Computed values

The (100) surface of NbMo (#65) (12.8 Å thick layer) was studied in PW91, where its computed band gap Eg equals 0.00 eV. VMoH (#8) was studied in SevenNet-0 (machine-learned potential), where its formation energy equals -0.13 eV per atom. The neutral In_Al defect in InAlSb2 (#156) (36-atom supercell) was studied in r2SCAN, where its average outward breathing displacement of the defect's nearest neighbours equals 0.120 angstrom and its largest displacement of a host atom equals 0.126 angstrom. Within LDA, a neutral In vacancy (site 2 of 3) in In3Ga2P3As2 (Imm2) (30-atom cell, from the pure elements) is found to have a ΔEf of 3.51 eV. InGaAlN3 (P21) was studied in PBE, where its hole effective mass (harmonic mean over directions) equals 0.488 m_e. Experiment gives TaN (phase not stated) a work function of 4.3 eV (film, approximate, gate metal). Within PBEsol, the (11-20) surface of θ-TaN (P-6m2) (5.9 Å film) is found to have an E_vac − EF of 4.44 eV. The neutral Vac_Nb defect in VNbO4 (#14) (36-atom supercell, elemental reference states) was studied in WC (remark: doubtful: it includes the strain energy of another functional's geometry), where its ΔEf equals 4.45 eV. Within PBE+D3(BJ), Pd2Te2SeS (#156) is found to have a lattice parameter along the a axis of 3.875 angstrom and a c of 19.14 angstrom. Experimentally, Li2CO3 (C2/c) has a formation enthalpy of -1200 kJ/mol (thermochemical compilation). Li2CO3 (#12) was studied in r2SCAN, where its formation energy equals -1.95 eV per atom. The As_P defect in BaMn2P2 (#139) (1 in every 10 substituted) was studied in PBEsol, where its substitution energy E_sub equals 0.68 eV. ilmenite-type ZnSnO3 was studied in rigid-ion Morse (force field), where its G_VRH equals 58.55 GPa, its aggregate Young's modulus Y (VRH) equals 155.3 GPa, its single-crystal elastic constant C11 equals 289.8 GPa, its single-crystal elastic constant C12 equals 114.2 GPa, its single-crystal elastic constant C13 equals 78.78 GPa and its single-crystal elastic constant C33 equals 232.1 GPa. Within PBE+D3(BJ), an isolated sheet of MoSeTe (#8) (1 ML) is found to have an average nearest-neighbor distance of 2.589 angstrom, an out-of-plane distance between the outermost atoms of 3.769 angstrom, a lattice parameter along the a axis of 3.383 angstrom and a unit-cell parameter b of 5.839 angstrom. Within HSE06@PBE, the (11-20) surface of SrCdZnAs2 (P3m1) (6.5 Å film) is found to have a computed lowest direct bandgap of 1.000 eV. The As_Si defect (next to 6 Co, 1 Rh and 6 Si) in RhCo3Si4 (#146) (1 in every 16 substituted) was studied in rev-vdW-DF2 (remark: doubtful: it includes the strain energy of another functional's geometry), where its substitution energy E_sub equals 1.41 eV. Within HSE06, the C_N defect in w-InN (dopant: C, 25%) (remark: doubtful) is found to have a M_tot per cell of 0.206 Bohr magnetons and a largest atomic spin magnetic moment of 0.106 Bohr magnetons. The (110) surface of CsCl-type IrAl (4.2 Å thick layer) was studied in PBE (remark: doubtful: it includes the strain energy of another functional's geometry), where its surface energy γ equals 2.10 J/m^2. Within PBEsol, Ba2SrTi3O9 (#65) is found to have a formation energy of -3.27 eV per atom. An isolated sheet of Sb4SeTe5 (#10) (thickness of 2 layers) was studied in PBE+D3(BJ), where its average nearest-neighbor distance equals 2.997 angstrom, its out-of-plane distance between the outermost atoms equals 17.35 angstrom and its mean interlayer spacing ⟨d⟩ equals 9.966 angstrom. Within r2SCAN, TiNbGe2 (#65) is found to have a density of electronic states g(E) within roughly 0.2 eV on either side of the Fermi level of 0.466 states/eV per atom and a ⟨vF⟩ of 4.458 10⁵ m/s. Within r2SCAN, Si2CGe (#115) is found to have a density of electronic states g(E) within roughly 0.2 eV on either side of the Fermi level of 0.061 states/eV per atom. In experiments on Ga2Te3 (α, F-43m), the formation enthalpy is -239 kJ/mol, or -0.495 eV/atom. Ga2Te3 (#9) was studied in PET-MAD-S 1.6 (machine-learned potential), where its formation energy equals -0.42 eV per atom. Within PBEsol+D3(BJ), Ga3BP3Sb (#25) is found to have a density of electronic states g(E) within roughly 0.4 eV on either side of the Fermi level of 0.080 states/eV per atom. The (010) surface of GaAl2As3 (#44) (6.1 Å thick layer) was studied in PBE, where its surface energy γ equals 0.77 J/m^2. Sr2HfZrO6 (#123) was studied in PBEsol, where its single-crystal elastic constant C44 equals 78.82 GPa and its highest phonon frequency at q = 0 for the cell used in the calculation equals 834.3 cm^-1.